DFT results

With SCAN+rVV10, we obtain for SrLa2P (strontium lanthanum phosphide) in Cm, No. 8 a N(E) within ~0.4 eV of EF of 1.232 states/eV per atom. With r2SCAN+D3(BJ), we obtain for K3TiTa2O9 (potassium titanium tantalum oxide) in P-3m1, No. 164 a N(E) within ~0.4 eV of EF of 0.370 states/eV per atom. Calculations on Pd8TeS in P-4 with HISS yield a N(E) within ~0.4 eV of EF of 0.328 states/eV per atom. With HISS, we obtain for neutral interstitial Xe (Xe_i) in Hf3Cu2Zn3 intermetallic in P-62m, No. 189 (24-atom cell) a N(E) within ~0.4 eV of EF of 0.404 states/eV per atom. With LDA, we obtain for a neutral Mo vacancy (next to 2 S and 4 Se) in Mo3ReS6Se2 in Pmm2 (24-atom cell) a N(E) within ~0.4 eV of EF of 0.587 states/eV per atom. Calculations on Li incorporated on the Si sublattice (LiSi) in C40 tantalum disilicide (16.7% Li) with r2SCAN yield a N(E) within ~0.4 eV of EF of 0.463 states/eV per atom. With HSE06, we obtain for Heusler NbCo2Al in Fm-3m a N(E) within ~0.4 eV of EF of 0.243 states/eV per atom, a spin polarization ratio near the Fermi energy of 28.62 % and a largest on-site spin moment of 1.383 Bohr magnetons. As measured, it has an ordered moment of 0.67 μB (for Co). Calculations on S incorporated on the Se sublattice (SSe) (site 1 of 2) in ScSe (scandium monoselenide) in P63/mmc, No. 194 (1 in 16) with LDA yield a N(E) within ~0.4 eV of EF of 0.431 states/eV per atom. Calculations on neutral Mn on the Ni site (MnNi) (site 5 of 5) in MoMnNi14 intermetallic in P4/mmm, No. 123 (32-atom cell) with PBEsol yield a N(E) within ~0.4 eV of EF of 1.403 states/eV per atom, a spin polarization ratio near the Fermi energy of -13.18 %, a net spin magnetization integrated over the cell of 16.21 Bohr magnetons and a largest on-site spin moment of 2.968 Bohr magnetons. Calculations on a neutral Ir vacancy in W2Ru3Ir3 in P-6m2 (24-atom cell) with r2SCAN+SOC yield a N(E) within ~0.4 eV of EF of 0.649 states/eV per atom. Calculations on HfPd9Zn2 intermetallic in P4/mmm, No. 123 with HSE06 yield a N(E) within ~0.4 eV of EF of 0.592 states/eV per atom. With OFR2, we obtain for Ba5Ga5Sn intermetallic in P-6m2, No. 187 a N(E) within ~0.4 eV of EF of 0.408 states/eV per atom. With r2SCAN, we obtain for a neutral In-on-Pd antisite in Ti2Pd2Au2InAl in P-4m2 (32-atom cell) a N(E) within ~0.4 eV of EF of 0.520 states/eV per atom. Calculations on neutral interstitial C (C_i) in VTaC2 (vanadium tantalum carbide) in P3, No. 143 (36-atom cell) with optB88-vdW yield a N(E) within ~0.4 eV of EF of 0.471 states/eV per atom. With optPBE-vdW, we obtain for Zn incorporated on the Cu sublattice (ZnCu) (next to 8 Cu) in β1-Cu3Al in Fm-3m, No. 225 (16.7% Zn) a N(E) within ~0.4 eV of EF of 0.227 states/eV per atom. With HSE03, we obtain for a neutral C vacancy (next to 6 Sc) in Sc3BC3 in P4/mmm (28-atom cell) a N(E) within ~0.4 eV of EF of 0.247 states/eV per atom.